| Crystal | Space group | System | measured | Theory | Remark | Volume [Å³ per atom] |
|---|---|---|---|---|---|---|
| Ca4Sn2S3O5 | Pm | - | - | DFT (PBEsol) | - | 17.2 |
| RhSnTe | P21/c | (010) biaxial strain, ε = +3% | - | MACE-MPA-0 (machine-learned potential) | - | 23.8 |
| RuGe | Pnma | - | - | CHGNet 0.3.0 (machine-learned potential) | - | 15.1 |
| Ta3Pd | Cmmm | at 8 GPa | - | DFT (r2SCAN) | - | 16.5 |
| B2 RhFe | - | - | volume 13.41 Å³/atom (diffraction) | TM | - | 13.2 |
| W3MoO12 | I4mm | - | - | DFT (r2SCAN) | - | 14.0 |
| CH8N4O4Se | P-1 | - | - | rVV10 | - | 9.3 |
| NpPd2Si2 | I4/mmm | +1.2% biaxial strain in the (110) plane | - | DFT (r2SCAN) | not the ground state | 17.5 |
| Pb4SSe2Te | F222 | (110) biaxial strain, ε = +1.5% | - | PET-OMAD-S (machine-learned potential) | - | 29.7 |
| MoVPt2Se8 | P2/m | - | - | r2SCAN+rVV10 | - | 21.3 |
| PtS | P42/m | -1% biaxial strain in the (100) plane | unstrained PtS (P42/mmc): volume 18.36 Å³/atom (diffraction) | hybrid DFT (HSE06) | - | 16.8 |
| YScAl2N4 | R3m | - | - | DFT (PBEsol) | - | 10.5 |